Computed values

A neutral N vacancy (next to 6 Ti) in Ti2SnCN2 (space group P3m1) (24-atom cell) was studied in PW91, where its mean density of states in a window of roughly ±0.4 eV centred on E_F equals 0.346 states/eV per atom. Carbon replacing nitrogen (CN) (next to 6 W) in TaW2N3 (space group Amm2) (biaxially strained by -1.5% in (100) (hexagonal {0001}), doped with 16.7% carbon) was studied in DFT-PBE, where its mean density of states in a window of roughly ±0.4 eV centred on E_F equals 0.339 states/eV per atom. A (001)-oriented surface of FeSi-type AuBe (9.3 Å slab) was studied in DFT-PBEsol, where its mean density of states in a window of roughly ±0.2 eV centred on E_F equals 0.263 states/eV per atom. Within DFT (r2SCAN), a free-standing 2D crystal of In2AlGa3Se4S2 is found to have an average nearest-neighbor distance of 2.425 Å, a vertical distance between the top and bottom atoms of 5.183 Å, a length of lattice vector a of 3.797 Å, a lattice constant b of 19.75 Å, an average distance from Ga to its 4 nearest neighbors of 2.450 Å and an average distance from Al to its 4 nearest neighbors of 2.419 Å. Within optB86b-vdW, a free-standing 2D crystal of 3R-MoS2 (space group R3m) (1 ML) is found to have an IP of 6.08 eV. Measurements on MoS2 (2H monolayer, P63/mmc) find an ionisation energy of 6.02 eV (monolayer, UPS). Within HSEsol, a neutral vacant boron site (VB) in a sheet of BSb (32 atoms/cell) (remark: doubtful: the k-points may have missed a band edge, or a crossing of bands) is found to have an electron affinity (EA) of 4.94 eV. A neutral S vacancy (site 3 of 3) in a sheet of Pt4SeS7 (36-atom cell) was studied in hybrid DFT (HSE06) (remark: doubtful), where its IP equals 6.24 eV. Within DFT-PBE, a neutral vacant scandium site (VSc) (site 1 of 3) in YSc2N3 (space group C2/m) (24-atom cell, μ_i = μ_i(pure element)) is found to have an E_form of 9.83 eV. Within PBE+D3(BJ), a sheet of In2SeS (space group Pm) (1 layer) is found to have a conduction-band effective mass of 0.22 mₑ. A neutral yttrium-on-gold antisite defect (YAu) in YAuSn (space group P63mc) (36 atoms/cell) was studied in DFT (r2SCAN), where its mean density of states in a window of roughly ±0.4 eV centred on E_F equals 0.282 states/eV per atom. Within r2SCAN+D3(BJ), a neutral vacant arsenic site (VAs) (site 2 of 4) in GaAl4PAs4 (space group R3m) (40-atom cell, μ_i = μ_i(pure element)) (remark: doubtful: it includes the strain energy of another functional's geometry) is found to have an E_form of 3.93 eV. The (10-10) surface of AgTiGe (space group P-62m) (5.8 Å film) was studied in DFT-PBE, where its average nearest-neighbor distance equals 2.620 Å, its film thickness measured between the outermost atomic centers equals 4.058 Å and its separation of the closest pair of atoms equals 2.602 Å. Within DFT-PBE, Cs5RbO2Br2 (space group I4/mmm) is found to have a calculated density of 3.929 g/cc, an average nearest-neighbor distance of 3.134 Å, a length of lattice vector a of 8.338 Å, a unit-cell parameter c of 11.45 Å, an average distance from Rb to its 2 nearest neighbors of 2.802 Å and an average distance from Cs to its 2 nearest neighbors of 2.944 Å. A free-standing 2D crystal of 1T-TiSSe (space group P3m1) (number of layers: 2) was studied in rVV10, where its vacuum work function equals 5.58 eV. Neutral interstitial carbon (C_i) in ZrTa2C3 (space group Pmmm) (24 atoms/cell) was studied in DFT-PBE, where its mean density of states in a window of roughly ±0.4 eV centred on E_F equals 0.280 states/eV per atom. Within rigid-ion Morse (force field), alpha-quartz SiO2 (space group P3121) is found to have an average volume per atom of 12.7 Å³ per atom. In the lab, it shows a volume of 12.56 Å³/atom (diffraction). Within hybrid DFT (HSE06), a neutral vacant aluminum site (VAl) (site 1 of 4) in ordered In0.2Al0.8Sb (space group Cm) (30 atoms/cell) (remark: doubtful) is found to have a computed largest eigenvalue gap in the neighborhood of the Fermi level of 0.789 eV, a net magnetic moment of the simulation cell (spin only) of 0.005 μ_B and a maximum site-projected spin moment of 0.004 μ_B. Within SevenNet-l3i5 (machine-learned potential), Ca3La3CdPb (space group R-3m) is found to have a B_0 of 28 GPa. Within PBE0@PBE, a (11-20)-oriented surface of ordered AlP0.5Sb0.5 (space group R3m) (12.4 Å slab) is found to have a computed band gap of 1.83 eV. The (11-20) surface of CoPtNi (space group P3m1) (3.9 Å film) was studied in DFT-PBEsol, where its vacuum work function equals 4.96 eV. Within DFT-PBEsol, InTe (space group C2/m) is found to have an average volume per atom of 30.2 Å³ per atom. As measured, InTe (Fm-3m) has a volume of 29.22 Å³/atom (diffraction). Cadmium replacing gallium (CdGa) in InGaZnO4 (space group R3m) (sublattice concentration 1/4) was studied in DFT-PBE, where its maximum site-projected spin moment equals 0.238 μ_B. A (100)-oriented surface of ordered Sn0.5Si0.5O2 (space group Pmn21) (8.9 Å slab) was studied in DFT-PBE, where its IP equals 6.13 eV. A free-standing 2D crystal of ordered In0.5Ga0.5S (space group R3m) (number of layers: 2) was studied in SCAN (remark: doubtful), where its electron affinity (EA) equals 4.90 eV.